Calculated properties

hybrid DFT (HSE06) run on CaLaO(BO3) [Pnma] finished: theoretical least direct gap = 5.49 eV
HSE06+D3 run on Ga2Te5(NH2)2 [P1] finished: theoretical least direct gap = 1.79 eV, density = 5.14 g/cm³, energy above competing phases = 30 meV/atom
r2SCAN+rVV10 run on BrH₂I₂Rb [Imm2, orthorhombic] finished: theoretical least direct gap = 4.44 eV
hybrid DFT (HSE06) run on Ga₄S₄Si [Pa3̄, cubic] finished: theoretical least direct gap = 3.16 eV
hybrid DFT (HSE06) run on NiPt₃S₄ [Cmmm, orthorhombic] finished: theoretical least direct gap = 1.39 eV
hybrid DFT (HSE06) run on MgO₆Sb₂ [P312, trigonal] finished: theoretical least direct gap = 2.77 eV, density = 6.25 g/cm³, energy above competing phases = 115 meV/atom [measured: MgO6Sb2 (P42/mnm): band gap = 4.05 eV (powder, UV-vis diffuse reflectance); MgO6Sb2 (byströmite, P42/mnm): density = 5.99 g/cm³ (calculated from X-ray cell)]
hybrid DFT (HSE06) run on Ba₂F₆Zn [I4/mmm, tetragonal] finished: theoretical least direct gap = 8.12 eV
hybrid DFT (HSE06) run on double perovskite AgCs₂F₆In [Fm3̄m, cubic] finished: theoretical least direct gap = 4.14 eV
hybrid DFT (HSE06) run on rock-salt CdS finished: theoretical least direct gap = 2.77 eV, density = 5.92 g/cm³, energy above competing phases = 136 meV/atom [measured: CdS (P63mc): band gap = 2.4 eV (bulk), density = 4.9 g/cm³]
hybrid DFT (HSE06) run on Cu₂HfS₄Tl₂ [C2/m, monoclinic] finished: theoretical least direct gap = 1.24 eV
hybrid DFT (HSE06) run on CLiNO [R3m, rhombohedral] finished: theoretical least direct gap = 6.44 eV
hybrid DFT (HSE06) run on GeI₄Sn [P2₁/m, monoclinic] finished: theoretical least direct gap = 1.89 eV, theoretical band gap with spin-orbit coupling = 1.61 eV
hybrid DFT (HSE06) run on Br₁₀PtSc₆ [P1̄, triclinic] finished: theoretical least direct gap = 1.42 eV
hybrid DFT (HSE06) run on GaGeTe [P3̄m1, trigonal] finished: theoretical least direct gap = 1.26 eV
hybrid DFT (HSE06) run on H₂Sr [P4/nmm, tetragonal] finished: theoretical least direct gap = 4.79 eV, density = 3.27 g/cm³, energy above competing phases = 29 meV/atom [measured: H2Sr (distorted PbCl2 type, Pnma): density = 3.27 g/cm³]
DFT (r2SCAN) run on CsLaSe6 [P4/nbm] finished: theoretical least direct gap = 1.31 eV
hybrid DFT (HSE06) run on Rb2Zn2AsP [P-6m2] finished: theoretical least direct gap = 1.12 eV
hybrid DFT (HSE06) run on AgCsF₄ [I4/mcm, tetragonal] finished: theoretical least direct gap = 4.05 eV
hybrid DFT (HSE06) run on GaKS₂ [C2/c, monoclinic] finished: theoretical least direct gap = 4.24 eV
hybrid DFT (HSE06) run on F₆TaTl [R3̄, rhombohedral] finished: theoretical least direct gap = 6.99 eV, theoretical band gap with spin-orbit coupling = 6.70 eV, density = 5.64 g/cm³, energy above competing phases = 9 meV/atom
DFT (r2SCAN) run on AcCsGeTe₄ [P2₁, monoclinic] finished: theoretical least direct gap = 1.18 eV
hybrid DFT (HSE06) run on Mg(ClO2)2 [P-1] finished: theoretical least direct gap = 4.23 eV
hybrid DFT (HSE06) run on F₇HfIn [Cmcm, orthorhombic] finished: theoretical least direct gap = 7.49 eV
hybrid DFT (HSE06) run on NaNbO3 [R3c] finished: theoretical least direct gap = 4.30 eV [measured: NaNbO3 (Pbcm): smallest direct gap = 4.45 eV (295 K, spectroscopic ellipsometry)]